Calculated properties

Q: What does r²SCAN+U+rVV10 give for rhombohedral chromium triiodide?
A: The magnetic moment is 0.75 μB/atom.
Experiment gives CrI3 (R-3) a saturation moment per atom of 0.775 μB (BiI3 type).

Q: What does r²SCAN+rVV10 give for Bi2MnSe4 (space group C2/m)?
A: The magnetic moment is 0.00 μB/atom.

Q: What does r²SCAN give for chromium nitride (space group #194)?
A: The magnetic moment is 0.00 μB/atom.

Q: What does r²SCAN give for cerium oxytelluride (space group #139)?
A: The magnetic moment is 0.40 μB/atom.

Task: estimate the r²SCAN result for MgV3O9 (space group #15).
Answer: magnetic moment 0.08 μB/atom

Q: What does r²SCAN+U give for Ca3Co2O6 (space group #15)?
A: The magnetic moment is 0.00 μB/atom.
When Ca3Co2O6 (Ca3Co2O6-type chain structure, R-3c) is measured, the saturation moment per atom is 0.4364 μB (magnetization).

Task: estimate the r²SCAN result for GeV4S8 (space group #119).
Answer: magnetic moment 0.00 μB/atom

Q: What does r²SCAN+U give for La5Mo2O12 (space group #1)?
A: The magnetic moment is 0.00 μB/atom.

Q: What does r²SCAN give for Ba2IrO4 (space group #142)?
A: The magnetic moment is 0.14 μB/atom.

Task: estimate the r²SCAN+U result for Fe(TeO3)F (space group #14).
Answer: magnetic moment 0.00 μB/atom

Q: What does r²SCAN+U give for SrNi2(PO4)2 (space group #2)?
A: The magnetic moment is 0.00 μB/atom.

Task: estimate the r²SCAN+U result for CdFe2O4 spinel ferrite.
Answer: magnetic moment 0.00 μB/atom

Task: estimate the r²SCAN result for Y6MnSi2S14 (space group P3).
Answer: magnetic moment 0.00 μB/atom

Q: What does r²SCAN give for BaYMn2O5 (space group #123)?
A: The magnetic moment is 0.00 μB/atom.
Experiment gives BaYMn2O5 (P4/nmm) a saturation moment per atom of 0.1056 μB (powder, magnetization).

Q: What does r²SCAN give for SrU2S5 (space group #14)?
A: The magnetic moment is 0.50 μB/atom.

Q: What does r²SCAN+U give for GdMn3V4O12 (space group #148)?
A: The magnetic moment is 1.35 μB/atom.